First-principles data

crystal & symmetry & system & theory & result & measured \\
\hline
Be$_{3}$Li$_{4}$O$_{5}$ & #5 & (100) surface & DFT (r2SCAN) & surface energy 0.84 J/m2 & - \\
Sc2IrO5 & P2/m & - & DFT (r2SCAN) & net moment 0.00 μB/atom & - \\
blossite (copper(II) pyrovanadate) & - & - & r²SCAN+U & largest atomic moment 0.65 μB; magnetisation 0.00 T; lead of parallel spins over the best other order -9 meV per magnetic atom & ordered moment 0.93 μB (for Cu, neutron diffraction) \\
GaLa$_{3}$P$_{4}$ & #10 & - & r²SCAN+rVV10 & net moment 0.00 μB/atom & - \\
Mn$_{6}$CdLi$_{7}$Se$_{7}$Br$_{7}$ & #143 & - & r²SCAN+U+rVV10 & bulk modulus 34 GPa & - \\
beta-zirconium diantimonide & - & - & r²SCAN+rVV10 & net moment 0.00 μB/atom & - \\
Ni$_{8}$HgO$_{9}$ & #166 & - & r²SCAN+U & largest atomic moment 1.66 μB; magnetisation 0.00 T; lead of parallel spins over the best other order -93 meV per magnetic atom & - \\
RuY$_{3}$GdI$_{5}$ & #39 & - & hybrid DFT (HSE06) & calculated band gap 0.50 eV & - \\